{"formula": "LaYSb₂B₂N₂", "sg": "P4mm", "xc": "DFT-LDA", "mean atomic volume [A^3/atom]": 17.3}
{"formula": "ordered Zr₀.₅Ti₀.₅N", "sg": "P4/mmm", "xc": "OFR2", "mean atomic volume [A^3/atom]": 10.8}
{"formula": "TaCo₂Ni", "sg": "P4/mmm", "xc": "MACE-MPA-0 (machine-learned potential)", "mean atomic volume [A^3/atom]": 12.2}
{"formula": "Na₆OTe₂", "sg": "P3̄m1", "xc": "PET-OMat-S (machine-learned potential)", "mean atomic volume [A^3/atom]": 24.0}
{"formula": "ordered Ti₀.₅Zr₀.₅VN₂", "sg": "P3m1", "xc": "PET-OMat-S (machine-learned potential)", "lowest zone-center optical phonon frequency (negative if imaginary) [cm⁻¹]": 143.1}
{"formula": "La5YAu4Ga2", "sg": "I4mm", "xc": "DFT (PBEsol)", "remark": "doubtful: the average over energy may be far from the value at the Fermi level itself, and can even change the other way", "DOS near E_F (about ±0.4 eV) [states/eV per atom]": 0.829}
{"formula": "ordered K₁.₅Na₀.₅Se₂O₅", "sg": "Pm", "case": "in the K₃NaS₄O₁₀ lattice", "xc": "r2SCAN meta-GGA", "remark": "without LO-TO splitting", "highest Γ-point phonon frequency [cm⁻¹]": 903}
{"formula": "LaSc2Ga3", "sg": "P4/mmm", "case": "+1.6% biaxial strain in the (001) plane, other dimensions held", "xc": "DFT (PBEsol)", "lowest zone-center optical phonon frequency (negative if imaginary) [cm⁻¹]": 74.33}
{"formula": "LaNiPdAs2", "sg": "I-4m2", "xc": "HSE06 hybrid DFT", "lowest zone-center optical phonon frequency (negative if imaginary) [cm⁻¹]": 45.55}
{"formula": "GaBNP", "sg": "P3m1", "case": "P = 4 GPa", "xc": "MN12-SX", "calculated E_g (direct) [eV]": 1.349}
{"formula": "Ti₆HfNb₂In₃", "sg": "Cmmm", "case": "+2.4% biaxial strain parallel to (001), zero out-of-plane strain", "xc": "PET-OMat-S (machine-learned potential)", "lowest zone-center optical phonon frequency (negative if imaginary) [cm⁻¹]": 42.63}
{"formula": "Sc₃SeS", "sg": "P2/m", "xc": "vdW-DF3-opt2", "mean atomic volume [A^3/atom]": 20.3}
{"formula": "ordered Si₀.₅Ge₀.₅", "sg": "P6̄m2", "case": "+2.4% shear, axes [0001] and [112̄0]", "xc": "DD-r²SCANH", "calculated E_g (direct) [eV]": 1.259}
{"formula": "LiClF4", "sg": "I-4", "xc": "r²SCAN+D3(BJ)-ATM", "mean electronic dielectric constant ε_∞": 2.288, "direction-averaged n(0)": 1.513, "optical birefringence (extraordinary minus ordinary)": -0.311}
{"formula": "TeS₂", "sg": "P3̄m1", "case": "under biaxial strain of -3% in the (0001) plane", "xc": "r²SCAN+D3(BJ)", "(0001) out-of-plane strain [%]": 2.508}
{"formula": "TiNbMoZn", "sg": "P4mm", "case": "uniaxial strain ε = -2% along [001]", "xc": "HSE06 hybrid DFT", "lowest zone-center optical phonon frequency (negative if imaginary) [cm⁻¹]": 142.0}
{"formula": "AgInSe₂", "sg": "R3̄m", "xc": "HSE06 hybrid DFT", "remark": "doubtful", "calculated E_g (direct) [eV]": 0.368, "experiment": "AgInSe2 (chalcopyrite, I-42d): band gap = 1.24 eV (direct)"}
{"formula": "ordered Mo₀.₅W₀.₅O₃", "sg": "P4/n", "xc": "rev-vdW-DF2", "remark": "doubtful", "average electron effective mass [m_0]": 0.26}
{"formula": "ordered Ti₂CS₀.₅Se₀.₅", "sg": "P6̄m2", "xc": "DFT-LDA", "DOS near E_F (about ±0.2 eV) [states/eV per atom]": 0.263}
{"formula": "CuLu3Sb2Te2", "sg": "P-4m2", "xc": "HISS", "average electron effective mass [m_0]": 0.89}
{"formula": "ordered Si₀.₆₂₅Ge₀.₃₇₅", "sg": "P1", "xc": "HSE06 hybrid DFT", "formation energy from the elements [eV per atom]": 0.19}
{"formula": "Ti₂GaP", "sg": "R3̄m", "xc": "PET-MAD-S 1.6 (machine-learned potential)", "mean atomic volume [A^3/atom]": 16.2}
{"formula": "InAg", "sg": "P6₃/mmc", "xc": "DFT (PBEsol)", "remark": "without LO-TO splitting", "highest Γ-point phonon frequency [cm⁻¹]": 179}
{"formula": "shcherbinaite (V₂O₅)", "case": "under biaxial strain of +3% in the (100) plane", "xc": "PBEsol0", "calculated band-gap energy [eV]": 4.31, "experiment": "unstrained V2O5 (orthorhombic Pmmn): optical gap = 2.11 eV (powder, 300 K, UV-vis diffuse reflectance)"}
{"formula": "Nb₄MoAl", "sg": "P4/mmm", "xc": "OFR2", "formation energy from the elements [eV per atom]": -0.13}
{"formula": "Zr3V2CN4", "sg": "P3m1", "xc": "r2SCAN meta-GGA", "remark": "doubtful: it includes the strain energy of another functional's geometry", "formation energy from the elements [eV per atom]": -1.07}
{"formula": "Al2C3N6", "sg": "R-3c", "xc": "MS-PBEl", "mean atomic volume [A^3/atom]": 10.9}
{"formula": "TaTiPd₂", "sg": "P4mm", "xc": "PET-MAD-S 1.6 (machine-learned potential)", "mean atomic volume [A^3/atom]": 16.0}
{"formula": "ordered InAs₀.₆Sb₀.₄", "sg": "R3m", "xc": "PET-MAD-S 1.6+D3(BJ) (machine-learned potential)", "mean atomic volume [A^3/atom]": 30.4}
{"formula": "Si₅C", "sg": "Imm2", "case": "P = 6 GPa", "xc": "GFN1-xTB (tight binding)", "mean atomic volume [A^3/atom]": 16.9}
{"formula": "VSe2", "sg": "P63/mmc", "case": "on the lattice of VS2", "xc": "rVV10", "lowest zone-center optical phonon frequency (negative if imaginary) [cm⁻¹]": 38.56}
{"formula": "Zr₃V₂NbN₆", "sg": "P3m1", "xc": "MACE-MPA-0 (machine-learned potential)", "C44 [GPa]": 123.0, "Poisson's ratio (Voigt–Reuss–Hill average)": 0.314, "longitudinal wave speed c_L in a polycrystal [km s⁻¹]": 7.328, "transverse sound velocity v_t of the polycrystalline aggregate [km s⁻¹]": 3.817, "θ_D from the mean sound velocity [K]": 574.0}